Computed values

We ran SevenNet-0+D3(BJ) (machine-learned potential) on Ag2BaMgP2O8 (#164) and found that its formation enthalpy is -2.20 eV per atom. When AgAl4 (P-6m2) (-2% biaxial strain in the (11-20) plane) is calculated with PET-MAD-S 1.6 (machine-learned potential), the energy difference ΔE with respect to the unstrained lattice is 5.209 meV atom⁻¹ and the mean in-plane stress σ∥ (positive = tensile) is -2.456 GPa. We ran LDA+SOC on 1T-SnSe2 (+2% biaxial strain in the (0001) plane, other dimensions held) and found that its energy difference ΔE with respect to the unstrained lattice is 8.102 meV atom⁻¹ and its mean in-plane stress σ∥ (positive = tensile) is 2.580 GPa. We ran MACE-MPA-0 (machine-learned potential) on Ga3NAs2 (#156) and found that its atomic volume is 19.5 A^3/atom. When PbBrI (P3m1) (+1.6% biaxial strain in the (0001) plane) is calculated with r2SCAN+rVV10, the lowest zone-center optical phonon frequency (negative if imaginary) is 60.74 cm-1. When GaScO3 (Cm) (on the lattice of GaAlO3) is calculated with PBEsol, the mean distance to the closest neighbouring atom is 1.867 angstrom and the first-shell ⟨d⟩ at the Sc site is 2.024 angstrom. We ran WC on Pb2ZrTiO6 (#160) (+1.6% biaxial strain in the (0001) plane) and found that its me* is 0.57 m₀. We ran PBEsol on InAlN2 (#156) (+1% uniaxial strain along [0001], other dimensions held) (remark: doubtful) and found that its low-frequency dielectric constant is 11.2. We ran PET-OMAD-S (machine-learned potential) on ZnSiN2 (R3m) and found that its lowest zone-center optical phonon frequency (negative if imaginary) is 169.5 cm-1. When CrVS4 (#10) (-1% biaxial strain in the (001) plane) is calculated with PBE+D3(BJ), the magnetic moment is 0.26 μB/atom. When TiTaCoAl (#47) is calculated with PET-OMat-S (machine-learned potential), the bulk modulus is 150 GPa. We ran PET-OMat-S (machine-learned potential) on Be12Hf (#139) and found that its lowest zone-center optical phonon frequency (negative if imaginary) is 230.2 cm-1. We ran HSE06@PBE on HfZrCl8 (P2) (+1.5% shear strain between [100] and [010]) and found that its theoretical lowest direct band-gap energy E_dir is 5.233 eV. We ran PET-MAD-S 1.6 (machine-learned potential) on STiO4 (#65) and found that its atomic volume is 10.0 A^3/atom. We ran MACE-MPA-0+D3(BJ) (machine-learned potential) on SrSc2TiO6 (Imm2) (remark: without LO-TO splitting) and found that its highest Γ-point phonon frequency is 705 cm-1. When In4GaAs3Sb2 (Cm) (+1.6% biaxial strain in the (010) plane) is calculated with PBEsol, the energy difference ΔE with respect to the unstrained lattice is 4.618 meV atom⁻¹ and the mean in-plane stress σ∥ (positive = tensile) is 1.578 GPa. We ran PBEsol0 on InTe (#194) and found that its theoretical bandgap energy is 1.31 eV. Measurements on InTe (P63/mmc) find a band gap of 2.1 eV (film, 1 layer, scanning tunnelling spectroscopy). When α-MoTe2 (at 1 GPa) is calculated with LDA, the bulk modulus is 53 GPa. Experiment gives MoTe2 (P63/mmc) a bulk modulus of 39.4 GPa (by x-ray diffraction under pressure, on a powder). We ran r²SCAN on a 2D slab of MoW3Se8 (+3% biaxial strain in its plane) and found that its mean distance to the closest neighbouring atom is 2.555 angstrom, its vertical distance between the top and bottom atoms is 3.256 angstrom, its shortest bond length from Se to its first coordination sphere is 2.553 angstrom and its d_max from Se to its first coordination shell is 2.562 angstrom. When Pb2TiRuO6 (#87) (-1.6% uniaxial strain along [001]) is calculated with SevenNet-0 (machine-learned potential), the atomic volume is 12.5 A^3/atom. We ran WC on YInAlN3 (#156) and found that its me* is 0.43 m₀. We ran optB88-vdW on HfSn3O8 (#121) (at 10 GPa) and found that its theoretical lowest direct band-gap energy E_dir is 2.366 eV. When Ge4NF4Cl (#8) is calculated with LDA (remark: doubtful: it relaxed to a cell whose proportions differ from the given one's by over 8%), the me* is 0.44 m₀. When Na2Ni2CS (#99) is calculated with LDA, the mean density of states in a window of roughly ±0.2 eV centred on EF is 0.447 states/eV per atom. We ran r2SCAN+D3(BJ) on InB2N2Sb (#156) and found that its length of lattice vector a is 2.788 angstrom, its cell length c is 10.72 angstrom, its crystal density is 6.590 g/cm3, its mean distance to the closest neighbouring atom is 1.872 angstrom, its shortest bond length from N to its first coordination sphere is 1.611 angstrom and its d_max from N to its first coordination shell is 1.669 angstrom. When Fe2Co3Pd3 (#115) (on the lattice of Fe2Co3Ni3) is calculated with RPBE, the magnetic moment is 1.44 μB/atom. When AgCdSb (#216) is calculated with PBEsol, the length of lattice vector a is 6.539 angstrom, the crystal density is 8.126 g/cm3 and the mean distance to the closest neighbouring atom is 2.831 angstrom. We ran r²SCAN on Sc3GaO6 (#146) (remark: doubtful: it includes the strain energy of another functional's geometry) and found that its formation enthalpy is -3.39 eV per atom. We ran MACE-MPA-0 (machine-learned potential) on NaBaCePO6 (#216) and found that its formation enthalpy is -2.63 eV per atom. When marcasite-type NiAs2 (+1.6% biaxial strain in the (001) plane, other dimensions held) is calculated with r²SCAN, the mean distance to the closest neighbouring atom is 2.382 angstrom, the shortest bond length from As to its first coordination sphere is 2.382 angstrom and the d_max from As to its first coordination shell is 2.477 angstrom. When GeTi3O8 (#71) is calculated with HSE06, the theoretical lowest direct band-gap energy E_dir is 3.051 eV. We ran PET-MAD-S 1.6 (machine-learned potential) on BaSi (#63) and found that its formation enthalpy is -0.55 eV per atom. When BaSi (Cmcm) is measured, the formation enthalpy is -100 kJ/mol (give or take 0.03, by Knudsen effusion).